First-principles data

B4 Mn1 (Immm), spins ferromagnetic | LDA | mean atomic volume 7.0 A^3/atom; vs observed: B4 Mn1 (C2/m): volume 7.33 Å³/atom (diffraction)
Al5 In1 Sb6 (P31m), +1.2% biaxial strain in the (10-10) plane | AM05 | computed smallest direct gap 0.873 eV
Ca1 O3 Ti1 (Pm-3m), on the lattice of SrTiO3 | GGA-PBE | lowest optical-branch frequency at the BZ center (negative for an imaginary mode) -181.2 cm^-1 | ε_∞ (isotropic average) 6.407; vs observed: unstrained Ca1 O3 Ti1 (Pnma): electronic permittivity 6 (square of refractive index)
2H-CuAlO2 (P63/mmc), -2.4% biaxial strain in the (0001) plane | HSE06+D3(BJ) | computed smallest direct gap 3.873 eV
Al2 O6 Ti1 Y1 (R32) | GGA-PBE | DOS near E_F (about ±0.2 eV) 0.266 states/eV per atom | spin polarization near the Fermi level 100 % | maximum spin magnetic moment on a single atom 1.090 μB
C2 Hf2 N1 Nb1 (P3m1) | MACE-MPA-0 (machine-learned potential) | C44 183.4 GPa | isotropic Poisson ratio (VRH) 0.242 | longitudinal sound velocity v_l (polycrystalline) 6.717 km/s | shear sound speed (polycrystalline) 3.920 km/s | Θ_D (elastic) 566.8 K
zinc-blende HgSe, +1.2% biaxial strain in the (111) plane | r²SCAN | lowest optical-branch frequency at the BZ center (negative for an imaginary mode) 110.9 cm^-1
ZnS (P63mc), at 12 GPa, started as P63mc | PBE+D3(BJ) (remark: doubtful: it includes the strain energy of another functional's geometry) | enthalpy difference with respect to the R3m structure 0.49 meV/atom
SbF4I (P4/nmm) | PBE+D3(BJ) | formation enthalpy -1.58 eV atom⁻¹
M'-LuTaO₄ (P2/c), +3% biaxial strain in the (001) plane | GGA-PBEsol | a 5.208 Å | b 5.548 Å | c lattice constant 5.135 Å | density ρ 9.444 g cm⁻³ | average nearest-neighbor distance 1.979 Å | smallest first-neighbour distance of lutetium 2.211 Å; vs observed: LuTaO4 (M'-type fergusonite, P2/a, P2/c): a = 5.237, b = 5.424, c = 5.058 Å (ceramic, P2/a setting, powder XRD, on the paper's own axes); unstrained LuTaO4 (phase not stated): density 9.75 g/cm³
ordered InAs₀.₆₂₅Sb₀.₃₇₅ (Pm), -1.5% biaxial strain in the (100) plane | GGA-PBE | a 9.110 Å | b 4.430 Å | c lattice constant 12.50 Å | density ρ 5.457 g cm⁻³ | average nearest-neighbor distance 2.700 Å | smallest first-neighbour distance of indium 2.654 Å
O4 Si1 Ti1 (P2) | LDA | computed band-gap energy 3.73 eV
Si4 Ti1 W1 (F222) | GGA-PBE | formation enthalpy -0.43 eV atom⁻¹
ordered In₀.₇₅Al₀.₂₅N (Pm), -0.75% uniaxial strain along [010] | PET-MAD-S 1.6 (machine-learned potential) | strain energy 0.501 meV/atom | axial stress under uniaxial loading (tensile positive) -1.480 GPa
Cd2ZnCl6 (C2/m), -0.8% biaxial strain in the (010) plane | PBE+D3(BJ) | longest Cd–neighbour distance in the first coordination sphere 2.652 Å | ε_zz (z normal to the (010) plane) 0.480 %
Bi2 Se1 Te2, two-dimensional structure | GGA-PBE (remark: doubtful) | VBM depth below vacuum 5.92 eV
TiSnS2Se2 (P3m1) | PET-OMat-S+D3(BJ) (machine-learned potential) | formation enthalpy -0.81 eV atom⁻¹
ordered W₀.₅Mo₀.₅S₂ (P-6m2), +1.2% uniaxial strain along [0001] | LDA | strain energy 0.194 meV/atom | axial stress under uniaxial loading (tensile positive) 0.567 GPa
C2 Cu1 N2 Se2, two-dimensional structure, on the lattice of CuC2N2S2 | LDA | electron work function 5.33 eV
Al2 O6 Pb1 Zr1 (P4/mmm) | HSE06@PBE | computed band-gap energy 3.28 eV
CsCl-type SiRu (Pm-3m) | CHGNet 0.3.0 (machine-learned potential) | mean atomic volume 12.7 A^3/atom
wurtzite CdTe (P63mc) | Stillinger-Weber (force field) (remark: without LO-TO splitting) | highest phonon wavenumber at q = 0 (without LO–TO splitting) 204 cm^-1; vs observed: CdTe (F-43m): highest zone-centre phonon 141 cm⁻¹ (Raman scattering)
Suzuki-type Li₆CoCl₈, -0.8% biaxial strain in the (111) plane | LDA | maximum spin magnetic moment on a single atom 2.373 μB | strain energy 0.508 meV/atom | average in-plane stress (σ_xx + σ_yy)/2 (tensile > 0) -0.619 GPa
Al1 Ga2 O6 Sc1 (R3) | GW (G₀W₀@PBEsol) | computed smallest direct gap 6.154 eV